First-principles data

| formula | symmetry | case | method | calculated bandgap [eV] | lab value |
|---|---|---|---|---|---|
| CaHfF6 | Fm-3m | start: r²SCAN | GW (G₀W₀@r2SCAN) | 11.9 | - |
| La2AlCrO6 | R-3 | - | r2SCAN+U | 3.5 | - |
| BaNiO3 | Pnma | - | DFT (PBE) | 1.2 | - |
| 3R-indium zinc sulfide | - | - | DD-r2SCANH with spin-orbit coupling | 1.4 | band gap 2.99 eV (single crystal, 91 K, optical absorption) |
| GaInNa2 | #216 | - | DFT (r2SCAN) | 0.0 | - |
| Lu4GaS8 | F-43m | - | DFT (PBE) | 0.0 | - |
| ClI3Pt | #9 | - | hybrid DFT (HSE06) | 1.2 | - |
| HfMnRh2 | #225 | - | DFT (r2SCAN) | 0.0 | - |
| B1 magnesium telluride | - | - | hybrid DFT (HSE06) | 1.1 | MgTe (phase not stated): band gap 3.49 eV |
| AuCsTe | #51 | - | an optimally tuned hybrid with spin-orbit coupling | 2.2 | - |
| FeO3V | #148 | - | hybrid DFT (HSE06) | 1.6 | - |
| Au2Ge2Sr | #139 | - | DFT (PBE) | 0.0 | - |
| elpasolite Cs2F6InNa | - | - | an optimally tuned hybrid with spin-orbit coupling | 10.5 | - |
| CsTlO2 | R-3m | - | DFT (r2SCAN) | 1.3 | - |
| Hf2MgN4Zn | #6 | - | hybrid DFT (HSE06) | 3.4 | - |
| CaNi2Si2 | P4/nmm | - | DFT (r2SCAN) | 0.0 | - |
| Pd3Bi2 | Pmmn | - | DFT (r2SCAN) | 0.0 | - |
| LiSnF3 | R3m | - | DD-r2SCANH with spin-orbit coupling | 6.5 | - |
| full-Heusler AlCrMn2 | - | - | BEEF-vdW | 0.0 | - |
| γ-aluminum oxide hydroxide | #36 | - | r2SCAN+rVV10 | 6.2 | - |
| Ca3In2Te4 | #164 | - | DD-RSH-CAM with spin-orbit coupling | 0.9 | - |
| CaSb4Sr | #6 | - | DFT (r2SCAN) | 0.0 | - |
| AuKTe | #72 | - | hybrid DFT (HSE06) | 2.5 | - |
| lanthanum gallium oxide | #74 | - | DFT (r2SCAN) | 4.2 | LaGaO3 (Pnma): band gap 4.4 eV |